Calculated properties

According to optB86b-vdW, a substitutional Al impurity at the Fe site (next to 8 Fe) in Fe<sub>6</sub>Co<sub>2</sub>PtNi (P4mm) (16.7% Al doping) has a D(E) averaged from about 0.4 eV below to about 0.4 eV above E<sub>F</sub> of 0.887 states/eV per atom, a spin polarization ratio near the Fermi energy of -49.67 %, a net magnetic moment of the simulation cell (spin only) of 16.52 Bohr magnetons and a highest spin magnetic moment among all atomic sites of 2.793 Bohr magnetons.
According to PBEsol, the (110) surface plane of Sc<sub>2</sub>RuNi (Fm-3m) (4.4-Å-thick slab) (remark: doubtful) has a D(E) averaged from about 0.2 eV below to about 0.2 eV above E<sub>F</sub> of 0.682 states/eV per atom.
According to PBEsol, Sc<sub>4</sub>Cu<sub>4</sub>PO<sub>7</sub> (Cm) (small pair separation) (remark: doubtful: the cells may differ in a second way, such as a distortion that only some of them made, so their differences needn't come from the stated change) has a binding energy E<sub>b</sub> of the defect pair (negative for attraction) of -2.561 eV.
According to HSE06+D3, InSbSe<sub>3</sub> (P3m1) has a calculated lowest direct band-gap energy E<sub>dir</sub> of 1.027 eV. Measurements on InSbSe3 (Pnma) find a band gap of 0.92 eV (optical measurement).
At the r2SCAN level, the (010) surface plane of La<sub>3</sub>Co<sub>2</sub>Ga<sub>3</sub> (C2/m) (8.7-Å-thick slab) shows a D(E) averaged from about 0.2 eV below to about 0.2 eV above E<sub>F</sub> of 0.717 states/eV per atom.
According to WC, lanthanum yttrium oxide (P3m1) has a calculated maximum bandgap in the neighbourhood of the Fermi energy of 3.920 eV and a calculated E<sub>gap</sub> (HOMO-LUMO) of 3.920 eV.
According to HSE06, hexagonal lanthana (P-3m1) has a volume per atom of 16.3 Å³ per atom. Experimentally, La2O3 (Ia-3) has a volume of 18.62 Å³/atom (diffraction).
According to HSE06, ordered Sn<sub>0.4</sub>Ge<sub>0.6</sub> (C2) has a D(E) averaged from about 0.4 eV below to about 0.4 eV above E<sub>F</sub> of 0.024 states/eV per atom.